Computed values

According to PET-OMat-S (machine-learned potential), ScPd2Ag (P4/mmm, no. 123) has an average volume per atom of 17 Å3/atom.
According to mBEEF, Zr6PdSi2 (P-62m, no. 189) has an average volume per atom of 20 Å3/atom.
According to r2SCAN meta-GGA, Sc3In2Sn (P4/mmm) has an average volume per atom of 22 Å3/atom.
According to MACE-MPA-0 (machine-learned potential), A15 W (under biaxial strain of +2.4% in the (110) plane) has an average volume per atom of 17 Å3/atom. As measured, unstrained W (Pm-3n) has a volume of 16.42 Å³/atom (diffraction).
At the PET-OMat-S+D3(BJ) (machine-learned potential) level, KCaI3 (Cmcm, no. 63) shows an average volume per atom of 39 Å3/atom.
At the PET-OMAD-S (machine-learned potential) level, InY4Zn2Al (R-3m, no. 166) shows an average volume per atom of 23 Å3/atom.
According to DFT (PBEsol), BaGaAlS4 (P4/nbm, no. 125) has an average volume per atom of 25 Å3/atom.
According to SevenNet-l3i5 (machine-learned potential), Hf2B (R3m, no. 160) has an average volume per atom of 16 Å3/atom.
At the HSE06 hybrid DFT level, RuRh4Ti5 (P4/mmm, no. 123) shows an average volume per atom of 15 Å3/atom.
At the HISS level, L12 Pt3Ga (Pm-3m, no. 221) shows an average volume per atom of 15 Å3/atom. Measurements on Pt3Ga (P4/mbm) find a volume of 14.76 Å³/atom (diffraction).
At the r2SCAN meta-GGA level, Cs2RbWO3F3 (R3, no. 146) (remark: doubtful: the cells may differ in a second way, such as a distortion that only some of them made, so their differences needn't come from the stated change) shows an average volume per atom of 20 Å3/atom.
At the PET-OMat-S (machine-learned potential) level, InGa3P2Bi2 (Amm2, no. 38) shows an average volume per atom of 28 Å3/atom.
At the r2SCAN meta-GGA level, KLi2As (Pmmn, no. 59) shows an average volume per atom of 23 Å3/atom.
At the PET-OMat-S (machine-learned potential) level, NbTi3Si4 (Pmm2, no. 25) shows an average volume per atom of 15 Å3/atom.
According to OFR2, AlB2-type ScB2 (P6/mmm, no. 191) (uniaxial strain ∥ [0001]: +1.5%) has an average volume per atom of 10 Å3/atom. Measurements on unstrained ScB2 (P6/mmm) find a volume of 10.08 Å³/atom (diffraction).
According to N12, Ba2ScSbO6 (Fm-3m) (+1.5% biaxial strain in the (001) plane) has an average volume per atom of 14 Å3/atom.
At the r2SCAN meta-GGA level, Pb3HgSe2Te2 (R3m, no. 160) shows an average volume per atom of 31 Å3/atom.
According to SOGGA11, Sc3FeO (Pm-3m, no. 221) (under biaxial strain of -1% in the (111) plane) has an average volume per atom of 17 Å3/atom.
According to r2SCAN meta-GGA, BaSrAg2S2Se (Cm, no. 8) has an average volume per atom of 27 Å3/atom.
According to PET-MAD-S 1.6 (machine-learned potential), BeZn3Se2Te2 (Pmm2) (at 1.5 GPa) has an average volume per atom of 23 Å3/atom.
At the PET-OMat-S (machine-learned potential) level, B4N2PAs (P3m1, no. 156) (pressure: 6 GPa) shows an average volume per atom of 9 Å3/atom.
At the r2SCAN meta-GGA level, Sr2LaTaO6 (C2/m) shows an average volume per atom of 15 Å3/atom.
At the DFT-LDA level, CdP2 (P-3m1, no. 164) (remark: doubtful: it relaxed to a cell whose proportions differ from the given one's by over 8%) shows an average volume per atom of 20 Å3/atom. When CdP2 (Pna21) is measured, the volume is 23.07 Å³/atom (diffraction).
At the DFT (PBEsol) level, L21 MnFe2Si (uniaxial strain ∥ [001]: -0.75%) shows an average volume per atom of 11 Å3/atom. When unstrained MnFe2Si (Fm-3m) is measured, the volume is 10.92 Å³/atom (diffraction).